{"formula": "AsOF", "sg": "Pnma", "xc": "DFT-LDA", "remark": "doubtful: it includes the strain energy of another functional's geometry", "structural energy difference relative to the P21 form [meV atom⁻¹]": 2.32}
{"formula": "Ga4Al2N5P", "sg": "Cm", "xc": "HSE06 hybrid DFT", "computed band-gap energy [eV]": 1.03}
{"formula": "RbCdInCl6", "sg": "P312", "xc": "DFT (PBEsol)", "mean atomic volume [Å³/atom]": 31.0}
{"formula": "Ir2CoNiAl4 intermetallic", "sg": "P4mm", "xc": "PET-OMat-S (machine-learned potential)", "bulk modulus B0 [GPa]": 194}
{"formula": "Nb2PdPtGe2 (niobium palladium platinum germanide)", "sg": "Pmc2_1", "xc": "r2SCAN meta-GGA", "remark": "doubtful: it includes the strain energy of another functional's geometry", "ΔEf [eV per atom]": -0.56}
{"formula": "CoB2SnO6", "sg": "R-3", "xc": "HLE16", "magnetic moment [μ_B/atom]": 0.30, "measured": "saturation moment per atom 0.213 μB (powder, in a saturating field, 1.8 K, saturation magnetization in fields up to 14 T)"}
{"formula": "Ti3Ni2Zn intermetallic", "sg": "P4/mmm", "case": "applied [001]–[110] shear of +2.25%", "xc": "mBEEF", "near-Fermi-level density of states (DOS, window half-width ≈ 0.2 eV) [states/eV per atom]": 1.241}
{"formula": "Mo2SeTe7W2", "sg": "P3m1", "xc": "HSEsol", "computed lowest direct band-gap energy E_dir [eV]": 0.893}
{"formula": "CsTcBr6 (cesium technetium bromide)", "sg": "R-3m", "xc": "DFT-LDA", "remark": "without LO-TO splitting", "top zone-centre optical mode [1/cm]": 245}
{"formula": "Cd3MnTe4 (cadmium manganese telluride)", "sg": "R3m", "case": "↑↓↑↓ spin stacking of (0001) planes", "xc": "DFT (PBEsol)", "magnetic moment [μ_B/atom]": 0.00}
{"formula": "MnAl2Sn intermetallic", "sg": "P6_3/mmc", "xc": "PBEsol+DMFT", "maximum dynamically screened moment of a d shell in the paramagnetic state [μ_B]": 0.645, "largest instantaneous d-shell moment m_inst [μ_B]": 2.042, "quasiparticle mass renormalisation": 1.530}
{"formula": "LaScO3 (lanthanum scandium oxide)", "sg": "R-3c", "case": "constrained to the LaAlO3 lattice", "xc": "r2SCAN meta-GGA", "conduction-band effective mass [m0]": 0.89}
{"formula": "BaSrZr2O6 (barium strontium zirconium oxide)", "sg": "Amm2", "xc": "SevenNet-0+D3(BJ) (machine-learned potential)", "mean atomic volume [Å³/atom]": 14.9}
{"formula": "GeC", "sg": "P63/mmc", "case": "-3.6% uniaxial strain along [0001]", "xc": "HSE06 hybrid DFT", "computed band-gap energy [eV]": 0.76}
{"formula": "Mg4LaIn3 intermetallic", "sg": "P4/mmm", "xc": "r2SCAN meta-GGA", "density [g/cm^3]": 4.577, "mean distance to the closest neighbouring atom [angstrom]": 2.938, "lattice parameter along the a axis [angstrom]": 4.715, "c [angstrom]": 9.474, "mean first-shell distance at the In site [angstrom]": 2.859}
{"formula": "Lu2OS2", "sg": "P2_1/c", "case": "7.5 GPa", "xc": "DFT (PBEsol)", "mean atomic volume [Å³/atom]": 16.6}
{"formula": "Cd2SeTe", "sg": "Pmn2_1", "xc": "bond-order (force field)", "bulk modulus B0 [GPa]": 43}
{"formula": "V2Sn intermetallic", "sg": "Cmcm", "case": "constrained to the V2Al lattice", "xc": "r2SCAN meta-GGA", "remark": "doubtful: two programs disagree under PBEsol", "k at 589 nm": 3.045}
{"formula": "Fe7Ir3PdNi3 intermetallic", "sg": "P4mm", "xc": "PET-OMat-S (machine-learned potential)", "modulus of rigidity (Hill average) [GPa]": 108.2, "isotropic Young's modulus in the Voigt–Reuss–Hill (VRH) scheme [GPa]": 272.6, "elastic stiffness c11 [GPa]": 378.2, "elastic stiffness c12 [GPa]": 54.45, "elastic stiffness c13 [GPa]": 143.1, "elastic stiffness c33 [GPa]": 264.1}
{"formula": "CsBrF2", "sg": "R-3m", "case": "on the lattice of RbBrF2", "xc": "r2SCAN meta-GGA", "elastic stiffness c11 [GPa]": 34.08, "elastic stiffness c12 [GPa]": 36.84, "elastic stiffness c13 [GPa]": 30.96, "elastic stiffness c33 [GPa]": 24.50, "elastic stiffness c44 [GPa]": -5.05}
{"formula": "Hf3S2Se2Te2", "sg": "P3m1", "xc": "rev-vdW-DF2", "near-Fermi-level density of states (DOS, window half-width ≈ 0.2 eV) [states/eV per atom]": 0.244}
{"formula": "AgGaSO", "sg": "C2", "xc": "DFT (PBEsol)", "remark": "doubtful: a label or description may not fit the structure that was computed", "mean atomic volume [Å³/atom]": 16.7}
{"formula": "PbSi7C3Ge5", "sg": "R3m", "case": "at 4 GPa", "xc": "OFR2", "computed band-gap energy [eV]": 0.00}
{"formula": "MnAl intermetallic", "sg": "Pm-3m", "case": "under biaxial strain of +0.8% in the (001) plane", "xc": "MS1", "magnetic moment [μ_B/atom]": 1.54}